Crystal  Space group  Case  Theory  Remark  Result  measured
Hf4Nb4InSn  Cmmm  -  DFT-HSE06  -  atomic volume 20.3 Å3/atom  -
Rb4Sr4AsPBi2  I4mm  on the lattice of Cs4Sr4AsPBi2  evGW0@r2SCAN  -  computed minimum direct band gap 1.575 eV  -
ZrAuGa  #194  -  DFT-HSE06  doubtful: it includes the strain energy of another functional's geometry  energy per atom referenced to the F-43m structure -5.44 meV atom⁻¹  -
Cd2Zn2STe3  #38  -  PET-MAD-S 1.6 (machine-learned potential)  -  incompressibility 46 GPa  -
Rb2YScS4  #10  -  r2SCAN+D3(BJ)-ATM  -  atomic volume 25.5 Å3/atom  -
2H-MoTe2  P63/mmc  -  r2SCAN+rVV10  -  atomic volume 25.8 Å3/atom  volume = 24.96 Å³/atom (diffraction)
SrZn2P  #119  cell parameters taken from SrAu2P  DFT-PBEsol  -  D(E) averaged from about 0.2 eV below to about 0.2 eV above EF 0.381 states/eV per atom; average Fermi velocity 5.445 10⁵ m/s; direction-averaged ωp 3.889 eV; free-carrier plasma energy in the ab plane 4.197 eV; c-axis unscreened plasma energy 3.184 eV; direction-averaged ρλ 19.69 10⁻¹⁶ Ω m²  -
Tl2CuSbS4  I-42m  -  DFT-r2SCAN  without LO-TO splitting  maximum zone-center phonon frequency (no LO-TO splitting) 327 cm⁻¹  -
RbNa2Sc3Te6  #8  -  HSE12  -  atomic volume 31.2 Å3/atom  -
Sb2ScAlO6  #160  +1.5% [1-100]/[0001] shear strain  DFT-PBEsol  -  static relative permittivity 15.4  -
Ta2NbPt  #225  -  SevenNet-0 (machine-learned potential)  -  formation enthalpy -0.30 eV per atom  -
wurtzite AlN  #186  ε_[0001] = +2%, uniaxial  PBEsol on HSE06 bands + spin-orbit coupling  -  one-third of the trace of the electron mobility tensor at 300 K 990.0 cm2/V·s; electron mobility along the stress direction at 300 K 849.7 cm2/V·s; μn (⊥ stress, avg., 300 K) 1060 cm2/V·s; orientation-averaged mobility of holes at 300 K 25.05 cm2/V·s; μh along the stress axis at 300 K 41.67 cm2/V·s; average hole mobility perpendicular to the stress at 300 K 16.75 cm2/V·s  unstrained AlN (P63mc): electron mobility = 426 cm²/(V s), hole mobility = 14 cm²/(V s) (298 K)
ordered AlP0.25As0.75  #38  -  GFN1-xTB (tight binding)  -  incompressibility 68 GPa  -
TaNbN  #129  -  r2SCAN-L  -  atomic volume 13.2 Å3/atom  -
K2Tl3InBr6  #5  -  DFT-PBEsol  doubtful  effective mass of electrons 0.53 mₑ  -
Al2TeSeAt2  P-1  -  TASK  doubtful  effective mass of electrons 0.42 mₑ  -